Calculated properties

* CuRuTi$_2$ [P4mm, #99]: DFT (PBEsol) lowest q = 0 optical phonon frequency ν$_{opt}$ (minus sign if imaginary) 152.0 cm^-1
* cubic BaCl2 [Fm-3m]: DFT (PBEsol) VRH Poisson's ratio 0.330, polycrystalline longitudinal elastic wave velocity v$_l$ 3.742 km/s, transverse sound velocity v$_t$ of the polycrystalline aggregate 1.886 km/s, Debye temperature derived from elastic moduli 199.0 K
* Br$_4$K$_2$Pd [P4/mmm, #123]: PBEsol0 calculated smallest valence-to-conduction band gap at the same k-point 3.179 eV; vs experiment: optical gap = 1.82 eV (single crystal, 8 K, optical absorption)
* zinc-blende ZnS [F-43m], -1.5% biaxial strain in the (001) plane: HSE06@PBE calculated smallest valence-to-conduction band gap at the same k-point 3.411 eV; vs experiment: unstrained ZnS (β, zincblende, F-43m): band gap = 3.84 eV
* L12 Rh$_3$Ti: DFT (PBEsol) formation energy per atom -0.64 eV atom⁻¹
* HfOSi [P4/nmm, #129]: DFT (PBEsol) density of states within about 0.2 eV of the Fermi energy 0.172 states/eV per atom, isotropic shear modulus μ (Hill approximation) 118.5 GPa, VRH Young's modulus 294.5 GPa, elastic constant C$_{11}$ 330.9 GPa, elastic constant C$_{12}$ 119.4 GPa, elastic constant C$_{13}$ 90.21 GPa
* 2H-CSi, -0.5% biaxial strain in the (10-10) plane: DFT (PBEsol) isotropic shear modulus μ (Hill approximation) 186.5 GPa, VRH Young's modulus 440.1 GPa, E$_{strained}$ − E$_{unstrained}$ 0.958 meV per atom, average of the two in-plane principal stresses (tension taken as positive) -2.810 GPa, VRH Poisson's ratio 0.180; vs experiment: unstrained CSi (phase not stated): shear modulus = 168 GPa (298 K), Young's modulus = 470 GPa (293 K), Poisson's ratio = 0.19 (298 K)
* N$_2$TaV [Imm2, #44]: r2SCAN meta-GGA volume per atom 9.7 Å³ per atom
* TiSi3C4 [P-4m2]: PET-OMat-S (machine-learned potential) (remark: without LO-TO splitting) ω$_{max}$(Γ) 835 cm^-1
* rock-salt InP [Fm-3m]: PW91 (remark: doubtful) Fermi velocity averaged over the Fermi surface 7.308 10⁵ m/s
* SSc [P6$_3$/mmc, #194]: optB88-vdW volume per atom 18.2 Å³ per atom; vs experiment: SSc (Fm-3m): volume = 17.23 Å³/atom (diffraction)
* B2 RuAl [Pm-3m]: DFT (PBEsol) volume per atom 13.2 Å³ per atom; vs experiment: volume = 13.39 Å³/atom (diffraction)
* NiAs-type CuSn [P6$_3$/mmc, #194]: DFT (PBEsol) volume per atom 18.3 Å³ per atom; vs experiment: volume = 19.33 Å³/atom (diffraction)
* CaF$_2$ [Fm$\bar{3}$m, #225]: DFT (PBEsol) lowest q = 0 optical phonon frequency ν$_{opt}$ (minus sign if imaginary) 252.8 cm^-1, directionally averaged lattice thermal conductivity κ$_L$ at room temperature 9.388 W/m-K, Tr(κ$_L$)/3 at room temperature with zero isotopic mass variance 9.433 W/m-K; vs experiment: thermal conductivity = 9.7 W/(m K) (Kodak Irtran 3)
* Ga2AlP2N [Cm]: DFT (PBEsol) lowest q = 0 optical phonon frequency ν$_{opt}$ (minus sign if imaginary) 109.6 cm^-1, directionally averaged lattice thermal conductivity κ$_L$ at room temperature 25.61 W/m-K, Tr(κ$_L$)/3 at room temperature with zero isotopic mass variance 26.10 W/m-K
* white tin (Sn), +2% biaxial strain in the (001) plane, other dimensions held: PBE+D3(BJ) calculated electronic band gap 0.00 eV; vs experiment: unstrained Sn (I41/amd): band gap = 0 eV (a metal, no gap)
* Hg$_2$Ir [P4/mmm, #123]: DFT-LDA (remark: doubtful) Fermi velocity averaged over the Fermi surface 7.363 10⁵ m/s
* As$_2$Mg$_2$Sr [P$\bar{3}$m1, #164], on the lattice of SrCd2As2: HSE06@PBE calculated smallest valence-to-conduction band gap at the same k-point 2.223 eV
* stishovite (O$_2$Si), at 7.5 GPa: GW (G0W0 from PBE) calculated electronic band gap 8.38 eV; vs experiment: O2Si (P42/mnm) at ambient pressure: optical gap = 8.75 eV (single crystal, 290 K, optical absorption threshold)
* ordered AlAs$_{0.5}$Sb$_{0.5}$ [P$\bar{4}$m2, #115]: DFT (PBEsol) (remark: doubtful) static dielectric constant 13.0
* GaF3 [R-3c]: DFT (PBEsol) (remark: doubtful) directionally averaged lattice thermal conductivity κ$_L$ at room temperature 9.311 W/m-K, κ$_L$ (⊥ c, 300 K) 8.019 W/m-K, c-axis lattice thermal conductivity at room temperature 11.89 W/m-K, Tr(κ$_L$)/3 at room temperature with zero isotopic mass variance 9.335 W/m-K
* CsAu2 [P6/mmm]: r2SCAN meta-GGA density of states within about 0.2 eV of the Fermi energy 0.195 states/eV per atom
* AlB2-type B$_2$Zr [P6/mmm, #191], -1% biaxial strain in the (10-10) plane: DFT (PBE) density of states within about 0.2 eV of the Fermi energy 0.102 states/eV per atom
* CrB-type CaSi, at 4 GPa: DFT-LDA density of states within about 0.2 eV of the Fermi energy 0.460 states/eV per atom